* CaNiGe (P4/nmm): TM (remark: doubtful: it includes the strain energy of another functional's geometry) formation energy -0.56 eV/atom
* HfAuCuIn (F-43m): PET-OMat-S (machine-learned potential) lowest optical phonon at the zone centre (negative if imaginary) 101.2 cm⁻¹
* CaZrO3 (R-3c): DFT (PBEsol) mean electron effective mass 0.70 m_e
* monoclinic ordered Sc$_{0.25}$In$_{0.5}$Al$_{0.25}$N (P2/m, no. 10): DFT-LDA hole mass (harmonic mean over directions) 0.446 m_e
* orthorhombic ordered Hf$_{1.5}$Ti$_{0.5}$Ge (Fmm2, no. 42): HSE06 hybrid DFT calculated band gap 0.00 eV
* trigonal MnLaSbO$_6$ (P312, no. 149): DFT (PBEsol) elastic constant C44 58.82 GPa, largest spin moment on one atom 2.511 μB, Poisson's ratio (Hill average) 0.329, longitudinal speed of sound in a polycrystal 6.218 km/s, transverse speed of sound in a polycrystal 3.142 km/s, elastic Debye temperature 445.3 K
* Pt4Al3Sn5 (P-43m): DFT (PBEsol) (remark: doubtful) density of states within about 0.4 eV of the Fermi level 0.256 states/eV per atom, energy of mixing from PtSn2 and PtAl2 in the Fm-3m structure -1.582 meV/atom
* hexagonal MoSe$_2$ (P$\bar{6}$m2, no. 187): DFT-LDA calculated band gap 1.22 eV; vs experimental value: MoSe2 (P-6m2): optical gap = 1.64 eV (film, 1 layer, 12 K, micro-photoluminescence)
* rhombohedral InF$_3$ (R$\bar{3}$c, no. 167): PET-OMAD-S (machine-learned potential) volume 15.3 Å³/atom; vs experimental value: volume = 15.19 Å³/atom (diffraction)
* tetragonal ZnBa (P4/mmm, no. 123): MACE-MPA-0 (machine-learned potential) volume 34.6 Å³/atom
* orthorhombic SnCdCu$_2$S$_2$Se$_2$ (Fmm2, no. 42): DFT (PBEsol) (remark: without LO-TO splitting) highest zone-center phonon frequency 307 cm-1
* Sb4O2S2TeSe (Cm), +1% uniaxial strain along [010]: PET-OMat-S+D3(BJ) (machine-learned potential) volume 23.1 Å³/atom
* tetragonal Al$_4$GaN$_2$P$_3$ (I$\bar{4}$m2, no. 119): DFT (PBEsol) (remark: without LO-TO splitting) highest zone-center phonon frequency 581 cm-1
* tetragonal GaLiO$_2$ (I$\bar{4}$2d, no. 122): MACE-MPA-0 (machine-learned potential) volume 11.3 Å³/atom; vs experimental value: GaLiO2 (Pna21): volume = 10.75 Å³/atom (diffraction)
* trigonal Co$_3$Fe$_2$Ge (P$\bar{3}$m1, no. 164), -2% strain applied along the [0001] axis: MACE-MPA-0 (machine-learned potential) energy relative to the unstrained cell 5.172 meV/atom, uniaxial stress, positive in tension -7.238 GPa
* La2Co3AgSi4 (C222): DFT (PBEsol) formation energy -0.64 eV/atom
* trigonal TaZrSe$_2$Te$_2$ (P3m1, no. 156), at the lattice parameters of ZrPtSe$_2$Te$_2$: SCAN+rVV10 density of states within about 0.2 eV of the Fermi level 0.534 states/eV per atom
* Na2CdPbS2Se2 (Fmm2): HSE06 hybrid DFT calculated band gap 1.24 eV
* tetragonal RuCrZrTi (P4mm, no. 99): DFT (PBEsol) calculated band gap 0.00 eV
* rhombohedral FeLiF$_6$ (R$\bar{3}$, no. 148): r2SCAN meta-GGA (remark: doubtful: two programs disagree under PBEsol) largest spin moment on one atom 2.387 μB
* CdZn4O5 (I-4m2): MACE-MPA-0 (machine-learned potential) elastic constant C44 48.65 GPa, Poisson's ratio (Hill average) 0.369, longitudinal speed of sound in a polycrystal 5.329 km/s, transverse speed of sound in a polycrystal 2.426 km/s, elastic Debye temperature 344.2 K
* hexagonal RbCsS (P6$_3$/mmc, no. 194): TASK (remark: doubtful) hole mass (harmonic mean over directions) 1.241 m_e
* rhombohedral Al$_2$In$_5$As$_4$P$_3$ (R3m, no. 160), under +2.25% shear between [1$\bar{1}$00] and [0001]: HSE06 hybrid DFT lowest optical phonon at the zone centre (negative if imaginary) 29.77 cm⁻¹
* tetragonal AuLa$_2$LiO$_2$Te$_2$ (P$\bar{4}$m2, no. 115), biaxial ε$_∥$ = +0.75%, (001) plane: HSE06 hybrid DFT calculated band gap 2.11 eV